PBEsol gives AlInScN₃ (space group #44) (+2.4% uniaxial deformation along [001]) a lattice parameter along the a axis of 3.099 Å, a unit cell dimension b of 4.424 Å, a unit cell dimension c of 9.526 Å, a density of 5.817 g/cm³, a mean nearest-neighbor separation of 2.135 Å and a shortest Sc–neighbor distance in the first coordination shell of 2.154 Å.

CHGNet 0.3.0 (machine-learned potential) gives 2H-SiC (space group P63mc) (+1.5% biaxial strain in the (0001) plane) a lowest optical phonon frequency at Γ (imaginary shown as negative) of 213.3 cm⁻¹.

PBE predicts that tetragonal barium titanium oxide (space group #99) (+0.5% uniaxial deformation along [001]) has an atomic volume of 13.4 A^3/atom. Measurements on unstrained BaTiO3 (P4mm) find a volume of 12.85 Å³/atom (diffraction).

PBE0@PBE gives TaNbS5 (space group Pmn21) a computed smallest valence-to-conduction band gap at the same k-point of 2.607 eV.

PBEsol gives columbite titania (remark: doubtful) a CBM effective mass of 1.95 m_0. In the lab, TiO2 (anatase, I41/amd) shows an electron mass of 1 m_e (approximate).

PBEsol predicts that In2RuFeO6 (space group R3) has a density of 7.074 g/cm³, a mean nearest-neighbor separation of 2.017 Å, a lattice parameter along the a axis of 5.347 Å, a unit cell dimension c of 13.72 Å and an average distance from the In site to its 6 nearest neighbors of 2.205 Å.

SCAN predicts that westerveldite (iron arsenide) (+3% biaxial strain parallel to (001)) (remark: doubtful) has a density of states within about 0.2 eV of the Fermi energy of 0.088 states/eV per atom.

PET-OMat-S (machine-learned potential) predicts that Cu₃Pt₂Co₃ (space group #99) has a lowest optical phonon frequency at Γ (imaginary shown as negative) of 89.89 cm⁻¹.

r2SCAN predicts that ordered Ga₀.₇₅Al₀.₂₅As (space group #156) (+3.6% uniaxial deformation along [0001]) has an average lateral strain of -0.502 %.

PBE gives hexagonal nickel(II) selenide a lattice parameter along the a axis of 3.703 Å, a unit cell dimension c of 5.225 Å, a density of 7.370 g/cm³ and a mean nearest-neighbor separation of 2.505 Å. In experiments on it, a = 3.67 Å (NiAs type) and the density is 7.2 g/cm³ (hexagonal, 298 K).

PBEsol gives AlGaCO (space group #156) an atomic volume of 11.7 A^3/atom.

r2SCAN gives Co₉NbWTi (space group #99) a density of states within about 0.4 eV of the Fermi energy of 0.972 states/eV per atom.